Computed values

r2SCAN meta-GGA run on Dy2AlGe2 [#127] (remark: metallic, and in good metals electrons carry most of the heat) finished: bulk-to-shear modulus ratio = 1.56, longitudinal wave velocity = 4.52 km s⁻¹, sound velocity vT (shear mode) = 2.66 km s⁻¹, Debye sound velocity vD = 2.94 km s⁻¹, T_Debye = 319 K, minimal lattice thermal conductivity (k_min) = 0.72 W m-1 K-1
r2SCAN meta-GGA run on Sc2AgIn3 [Pmm2] (remark: metallic, and in good metals electrons carry most of the heat) finished: bulk-to-shear modulus ratio = 1.92, longitudinal wave velocity = 4.33 km s⁻¹, sound velocity vT (shear mode) = 2.40 km s⁻¹, Debye sound velocity vD = 2.67 km s⁻¹, T_Debye = 285 K, minimal lattice thermal conductivity (k_min) = 0.65 W m-1 K-1
r2SCAN meta-GGA run on Hf2Co6B [#225] (remark: metallic, and in good metals electrons carry most of the heat) finished: bulk-to-shear modulus ratio = 2.23, longitudinal wave velocity = 5.57 km s⁻¹, sound velocity vT (shear mode) = 2.95 km s⁻¹, Debye sound velocity vD = 3.30 km s⁻¹, T_Debye = 433 K, minimal lattice thermal conductivity (k_min) = 1.2 W m-1 K-1
r2SCAN meta-GGA run on Au2HfAl [#194] (remark: metallic, and in good metals electrons carry most of the heat) finished: bulk-to-shear modulus ratio = 2.90, longitudinal wave velocity = 4.08 km s⁻¹, sound velocity vT (shear mode) = 1.98 km s⁻¹, Debye sound velocity vD = 2.23 km s⁻¹, T_Debye = 252 K, minimal lattice thermal conductivity (k_min) = 0.65 W m-1 K-1
r2SCAN meta-GGA run on KMgCl3 [#127] finished: bulk-to-shear modulus ratio = 1.78, longitudinal wave velocity = 5.16 km s⁻¹, sound velocity vT (shear mode) = 2.93 km s⁻¹, Debye sound velocity vD = 3.25 km s⁻¹, T_Debye = 335 K, minimal lattice thermal conductivity (k_min) = 0.73 W m-1 K-1
r2SCAN meta-GGA run on AgGa5Al6 [#12] (remark: metallic, and in good metals electrons carry most of the heat) finished: bulk-to-shear modulus ratio = 4.71, longitudinal wave velocity = 4.38 km s⁻¹, sound velocity vT (shear mode) = 1.78 km s⁻¹, Debye sound velocity vD = 2.02 km s⁻¹, T_Debye = 236 K, minimal lattice thermal conductivity (k_min) = 0.68 W m-1 K-1
r2SCAN+rVV10 run on C13H12N2O [#2] finished: bulk-to-shear modulus ratio = 2.29, longitudinal wave velocity = 3.89 km s⁻¹, sound velocity vT (shear mode) = 2.05 km s⁻¹, Debye sound velocity vD = 2.29 km s⁻¹, T_Debye = 329 K, minimal lattice thermal conductivity (k_min) = 1.0 W m-1 K-1
r2SCAN meta-GGA run on La2RhPt3Al4 [#115] (remark: metallic, and in good metals electrons carry most of the heat) finished: bulk-to-shear modulus ratio = 3.69, longitudinal wave velocity = 4.31 km s⁻¹, sound velocity vT (shear mode) = 1.92 km s⁻¹, Debye sound velocity vD = 2.17 km s⁻¹, T_Debye = 241 K, minimal lattice thermal conductivity (k_min) = 0.63 W m-1 K-1
r2SCAN meta-GGA run on Sr2Zn4Ga3Sn [P-4m2] (remark: metallic, and in good metals electrons carry most of the heat) finished: bulk-to-shear modulus ratio = 1.78, longitudinal wave velocity = 4.08 km s⁻¹, sound velocity vT (shear mode) = 2.31 km s⁻¹, Debye sound velocity vD = 2.57 km s⁻¹, T_Debye = 277 K, minimal lattice thermal conductivity (k_min) = 0.63 W m-1 K-1
r2SCAN+rVV10 run on LaYAsTe [#160] (remark: metallic, and in good metals electrons carry most of the heat) finished: bulk-to-shear modulus ratio = 1.71, longitudinal wave velocity = 4.49 km s⁻¹, sound velocity vT (shear mode) = 2.58 km s⁻¹, Debye sound velocity vD = 2.86 km s⁻¹, T_Debye = 277 K, minimal lattice thermal conductivity (k_min) = 0.57 W m-1 K-1
r2SCAN+rVV10 run on C11H11BrN2O2S [#2] finished: bulk-to-shear modulus ratio = 2.46, longitudinal wave velocity = 3.30 km s⁻¹, sound velocity vT (shear mode) = 1.70 km s⁻¹, Debye sound velocity vD = 1.90 km s⁻¹, T_Debye = 257 K, minimal lattice thermal conductivity (k_min) = 0.77 W m-1 K-1
r2SCAN meta-GGA run on Ba2Re6S11 [#167] finished: bulk-to-shear modulus ratio = 1.86, longitudinal wave velocity = 3.83 km s⁻¹, sound velocity vT (shear mode) = 2.14 km s⁻¹, Debye sound velocity vD = 2.38 km s⁻¹, T_Debye = 258 K, minimal lattice thermal conductivity (k_min) = 0.60 W m-1 K-1
r2SCAN meta-GGA run on Sc2O3 [#148] finished: bulk-to-shear modulus ratio = 1.75, longitudinal wave velocity = 8.49 km s⁻¹, sound velocity vT (shear mode) = 4.83 km s⁻¹, Debye sound velocity vD = 5.37 km s⁻¹, T_Debye = 693 K, minimal lattice thermal conductivity (k_min) = 1.9 W m-1 K-1; vs experimental value: Sc2O3 (Ia-3): longitudinal speed of sound 8.8 km/s (at room temperature, by ultrasonic pulse-echo, on a polycrystal), transverse speed of sound 4.8 km/s (at room temperature, by ultrasonic pulse-echo, on a polycrystal)
r2SCAN meta-GGA run on NiCu2Sn4 [#12] (remark: metallic, and in good metals electrons carry most of the heat) finished: bulk-to-shear modulus ratio = 2.14, longitudinal wave velocity = 4.21 km s⁻¹, sound velocity vT (shear mode) = 2.26 km s⁻¹, Debye sound velocity vD = 2.52 km s⁻¹, T_Debye = 282 K, minimal lattice thermal conductivity (k_min) = 0.68 W m-1 K-1
r2SCAN meta-GGA run on rock-salt LiF finished: bulk-to-shear modulus ratio = 1.34, longitudinal wave velocity = 7.55 km s⁻¹, sound velocity vT (shear mode) = 4.62 km s⁻¹, Debye sound velocity vD = 5.10 km s⁻¹, T_Debye = 761 K, minimal lattice thermal conductivity (k_min) = 2.3 W m-1 K-1; vs experimental value: longitudinal speed of sound 7.144 km/s (rock salt, 295 K, adiabatic, Hill average from single-crystal constants, ultrasonic pulse), transverse speed of sound 4.29 km/s (298 K), Debye temperature 732 K (calorimetric, low-temperature limit)
r2SCAN meta-GGA run on La3Rh7Au2 [#166] (remark: metallic, and in good metals electrons carry most of the heat) finished: bulk-to-shear modulus ratio = 3.24, longitudinal wave velocity = 4.35 km s⁻¹, sound velocity vT (shear mode) = 2.03 km s⁻¹, Debye sound velocity vD = 2.29 km s⁻¹, T_Debye = 257 K, minimal lattice thermal conductivity (k_min) = 0.67 W m-1 K-1
r2SCAN meta-GGA run on YAg(SeO4)2 [#148] finished: bulk-to-shear modulus ratio = 2.58, longitudinal wave velocity = 3.48 km s⁻¹, sound velocity vT (shear mode) = 1.76 km s⁻¹, Debye sound velocity vD = 1.97 km s⁻¹, T_Debye = 244 K, minimal lattice thermal conductivity (k_min) = 0.67 W m-1 K-1
r2SCAN+rVV10 run on Ni5SiS2 [#139] (remark: metallic, and in good metals electrons carry most of the heat) finished: bulk-to-shear modulus ratio = 1.42, longitudinal wave velocity = 4.68 km s⁻¹, sound velocity vT (shear mode) = 2.82 km s⁻¹, Debye sound velocity vD = 3.12 km s⁻¹, T_Debye = 395 K, minimal lattice thermal conductivity (k_min) = 1.0 W m-1 K-1
r2SCAN meta-GGA run on Nb2Co3Pt4 [#12] (remark: metallic, and in good metals electrons carry most of the heat) finished: bulk-to-shear modulus ratio = 2.38, longitudinal wave velocity = 4.97 km s⁻¹, sound velocity vT (shear mode) = 2.58 km s⁻¹, Debye sound velocity vD = 2.89 km s⁻¹, T_Debye = 354 K, minimal lattice thermal conductivity (k_min) = 0.95 W m-1 K-1
r2SCAN meta-GGA run on Hf3Ni2Ru [#123] (remark: metallic, and in good metals electrons carry most of the heat) finished: bulk-to-shear modulus ratio = 2.96, longitudinal wave velocity = 4.44 km s⁻¹, sound velocity vT (shear mode) = 2.14 km s⁻¹, Debye sound velocity vD = 2.41 km s⁻¹, T_Debye = 283 K, minimal lattice thermal conductivity (k_min) = 0.76 W m-1 K-1
r2SCAN meta-GGA run on Zr2NiAu [#38] (remark: metallic, and in good metals electrons carry most of the heat) finished: bulk-to-shear modulus ratio = 4.49, longitudinal wave velocity = 4.41 km s⁻¹, sound velocity vT (shear mode) = 1.83 km s⁻¹, Debye sound velocity vD = 2.07 km s⁻¹, T_Debye = 232 K, minimal lattice thermal conductivity (k_min) = 0.64 W m-1 K-1
r2SCAN meta-GGA run on Y3AlO6 [#36] finished: bulk-to-shear modulus ratio = 2.15, longitudinal wave velocity = 7.06 km s⁻¹, sound velocity vT (shear mode) = 3.78 km s⁻¹, Debye sound velocity vD = 4.22 km s⁻¹, T_Debye = 534 K, minimal lattice thermal conductivity (k_min) = 1.5 W m-1 K-1
r2SCAN meta-GGA run on stillwellite-type SrBPO5 finished: bulk-to-shear modulus ratio = 1.64, longitudinal wave velocity = 6.89 km s⁻¹, sound velocity vT (shear mode) = 4.00 km s⁻¹, Debye sound velocity vD = 4.44 km s⁻¹, T_Debye = 584 K, minimal lattice thermal conductivity (k_min) = 1.6 W m-1 K-1
r2SCAN meta-GGA run on MgNiZn11 [#12] (remark: metallic, and in good metals electrons carry most of the heat) finished: bulk-to-shear modulus ratio = 4.57, longitudinal wave velocity = 4.13 km s⁻¹, sound velocity vT (shear mode) = 1.70 km s⁻¹, Debye sound velocity vD = 1.92 km s⁻¹, T_Debye = 235 K, minimal lattice thermal conductivity (k_min) = 0.71 W m-1 K-1